formula & space group & case & theory & remark & result & measured \\
\hline
CdMnSeTe & R-3m & - & rSCAN & - & theoretical bandgap energy 0.0 eV & - \\
MgZnO2 & P3m1 & - & DFT (PBEsol) & - & ΔEf -2.1 eV per atom & - \\
Zr2WGe6 & C222 & +4.5% shear strain between [100] and [010] & DFT (PBEsol) & - & theoretical bandgap energy 0.0 eV & - \\
B2 WMo & Pm-3m & - & DFT (PBE) & - & DOS near EF (about ±0.2 eV) 0.548 states/eV per atom; average Fermi velocity 6.086 10⁵ m/s & - \\
AlN & P63/mmc & - & PET-MAD-S 1.6 (machine-learned potential) & without LO-TO splitting & maximum zone-center phonon frequency (no LO-TO splitting) 780 1/cm & AlN (F-43m): highest zone-centre phonon = 646 cm⁻¹ (film, infrared spectroscopic ellipsometry) \\
Be3CoO4 & I-42m & - & hybrid DFT (HSE06) & - & theoretical bandgap energy 4.2 eV & - \\
ScGaO3 & R32 & R32 order with 12% unlike pairs & hybrid DFT (HSE06) & doubtful: it includes the strain energy of another functional's geometry & total-energy difference E − E(ordered R3c) 4.296 meV/atom & - \\
Sr2ZrTiO6 & P4mm & - & DFT (PBE) & - & a 4.035 Å; lattice parameter c 8.280 Å; density ρ 5.054 g cm⁻³; mean NN distance 2.109 Å & - \\
In4AlP5 & Imm2 & - & DFT (PBE) & - & atomic volume 25 Å3/atom & - \\
FeNiB2 & Amm2 & +1.2% biaxial strain in the (001) plane & DFT (PBE) & - & a 3.031 Å; b-axis length 2.949 Å; lattice parameter c 7.284 Å; density ρ 6.945 g cm⁻³; mean NN distance 1.959 Å; shortest bond length from Fe to its first coordination sphere 2.100 Å & - \\
Rb2PtGe2 & P-3m1 & - & PET-OMat-S (machine-learned potential) & - & atomic volume 43 Å3/atom & - \\
InAlSb2 & P3m1 & - & DFT (PBEsol) & - & average electron effective mass 0.04 m_e & - \\
Hf2SSe3 & Cm & - & DFT (LDA) & doubtful: it includes the strain energy of another functional's geometry & ΔEf -1.4 eV per atom & - \\
AuInSbCl & R3m & at 1.5 GPa & DFT (PBEsol) & - & atomic volume 25 Å3/atom & - \\
Sr2TiNbO6 & P4/mmm & - & RPBE & - & DOS near EF (about ±0.2 eV) 0.225 states/eV per atom & - \\
TaCoW2 & F-43m & - & DFT (PBEsol) & not the ground state & lowest optical phonon frequency at Γ (imaginary shown as negative) 143.6 1/cm & - \\
Ni2PBr & P-6m2 & - & rev-vdW-DF2 & - & atomic volume 18 Å3/atom & - \\
MnFe2Pd3 & Pmmm & - & MACE-MPA-0 (machine-learned potential) & without LO-TO splitting & maximum zone-center phonon frequency (no LO-TO splitting) 207 1/cm & - \\
Li3Ag3Sn2 & Pmm2 & -4.5% biaxial strain in the (001) plane, other dimensions held & DFT (r2SCAN) & - & DOS near EF (about ±0.2 eV) 0.254 states/eV per atom & - \\
Re3B & Cmcm & at 20 GPa & LDA (VWN) & - & DOS near EF (about ±0.2 eV) 0.534 states/eV per atom & - \\
SiZr2NbO8 & P-4m2 & - & DFT (PBE) & - & DOS near EF (about ±0.4 eV) 0.222 states/eV per atom & - \\
NaH2OCl & Cmcm & at 1.5 GPa & HSE06@PBE & - & theoretical Eg^dir 6.870 eV & - \\
HfNb2TiO8 & Cmm2 & -1.5% uniaxial strain along [001] & DFT (PBEsol) & - & net magnetic moment μ 0.1 μB per atom & - \\
Au3InGa2C3 & P-62m & - & PET-MAD-S 1.6 (machine-learned potential) & - & elastic tensor component C44 24.81 GPa; Poisson's ratio (Hill) 0.372; longitudinal acoustic velocity (polycrystalline average) 4.041 km/s; aggregate shear-wave velocity VS 1.823 km/s; Debye characteristic temperature from elastic data 242.6 K & - \\
Mn2CoNi & Pmmm & +2.4% biaxial strain in the (010) plane & DFT (r2SCAN) & - & net magnetic moment μ 0.3 μB per atom & - \\
Co3Ni2Si10 & C2/m & - & GFN1-xTB (tight binding) & - & atomic volume 14 Å3/atom & - \\
W4SeTe7 & Pm & +1.5% biaxial strain in the (001) plane & DFT (LDA) & - & theoretical bandgap energy 0.0 eV & - \\
WTe2 & - & 2D sheet, -1.5% uniaxial strain along a shortest lattice vector & PET-OMAD-S (machine-learned potential) & - & strain energy 2.297 meV/atom; in-plane uniaxial stress (+ tensile, − compressive) -1.451 N/m & - \\
GaAl2N3 & P3m1 & +0.5% biaxial strain in the (0001) plane & HSE06@PBE & - & theoretical Eg^dir 4.053 eV & GaAl2N3 (alloy, P63mc): band gap = 4.87 eV (film, optical transmittance and reflectance) \\
BaScV2O6 & P-1 & - & DFT (r2SCAN) & - & maximum local spin moment 1.750 Bohr magnetons & - \\
Pb3ZrTi2O9 & Cmmm & - & DFT (LDA) & - & ΔEf -2.8 eV per atom & - \\
rhombohedral BiAlO3 & R3c & - & DFT (LDA) & doubtful: it includes the strain energy of another functional's geometry & ΔEf -2.5 eV per atom & - \\